CoGa3 in P42/mnm by HSE => spin moment of Co 0.00 μB
olivine Co2SiO4 by GGA-PBEsol => spin moment of Co 2.39 μB; vs measured: ordered moment 3.37 μB (olivine, single crystal, for Co, 2.5 K, Co2 site (x,1/4,z), total moment, single-crystal neutron diffraction)
shandite Sn2Co3S2 by vdW-DF-cx => spin moment of Co 0.34 μB; vs measured: ordered moment 0.33 μB (rhombohedral shandite, single crystal, for Co, 10 K, SQUID hysteresis loop)
brownmillerite Co2Sr2O5 in Ima2 by r²SCAN => spin moment of Co 2.71 μB, spin moment of O 0.31 μB; vs measured: ordered moment 3.12 μB (for Co, give or take 0.13, the larger of two, on the octahedral site, at 10 K, by neutron diffraction, on a powder)
B2 AlCo by r²SCAN => spin moment of Co 0.59 μB
trirutile CoSb2O6 by revPBE => spin moment of Co 2.52 μB; vs measured: ordered moment 3.3 μB (powder, for Co, neutron diffraction)
rocksalt CoO by B3LYP => spin moment of Co 2.58 μB; vs measured: ordered moment 3.864 μB (for Co, 100 K, neutron powder diffraction)
spherocobaltite (CoCO3) by BLYP => spin moment of Co 2.50 μB
CoF2 in P42/mnm by HSEsol => spin moment of Co 2.63 μB; vs measured: ordered moment 2.57 μB (rutile, powder, for Co, neutron diffraction)
L12-ordered Pt3Co by BEEF-vdW => spin moment of Co 2.10 μB, spin moment of Pt 0.39 μB; vs measured: ordered moment 1.64 μB (Cu3Au type, for Co, atomically ordered), ordered moment 0.26 μB (L1_2 ordered, for Pt, bulk, chemically ordered, polarized neutron scattering)
ilmenite-type TiCoO3 by vdW-DF-cx => spin moment of Co 2.41 μB; vs measured: ordered moment 3.08 μB (for Co, at 1.5 K, by neutron diffraction, on a powder)
Co3YB2 in P6/mmm by revTPSS => spin moment of Co 0.00 μB
CoPS3 in C2/m by r2SCAN0 => spin moment of Co 2.67 μB; vs measured: ordered moment 3.4 μB (monoclinic layered van der Waals, for Co, neutron diffraction)
full-Heusler GaFeCo2 by B3LYP => spin moment of Co 1.29 μB, spin moment of Fe 3.08 μB
perovskite KCoF3 in Pm-3m by PBE+D3 => spin moment of Co 2.48 μB; vs measured: ordered moment 3.3 μB (perovskite, for Co)
orthorhombic CoP by r2SCANh => spin moment of Co 0.36 μB
Co2Si in Pnma by rev-vdW-DF2 => spin moment of Co 0.33 μB
B20 CoSi in P213 by vdW-DF3-opt2 => spin moment of Co 0.00 μB
RbCoF3 in Pm-3m by r2SCAN+rVV10 => spin moment of Co 2.59 μB; vs measured: RbCoF3 (phase not stated): ordered moment 3 μB (for Co, 4.2 K)
Co4Nb2O9 in P-3c1 by PBE+D3 (remark: D3 may have made this false) => spin moment of Co 2.41 μB; vs measured: ordered moment 2.52 μB (trigonal, for Co, neutron diffraction)
Co3O4 in Fd-3m by BEEF-vdW => spin moment of Co 2.23 μB; vs measured: ordered moment 3.02 μB (normal spinel, for Co)
Heusler GaTiCo2 by r²SCAN => spin moment of Co 1.19 μB
CoNb2O6 in Pbcn by HSEsol => spin moment of Co 2.60 μB
full-Heusler FeCo2Ge by HSEsol => spin moment of Co 1.57 μB, spin moment of Fe 3.28 μB; vs measured: ordered moment 2.56 μB (for Fe, 5 K, powder neutron diffraction)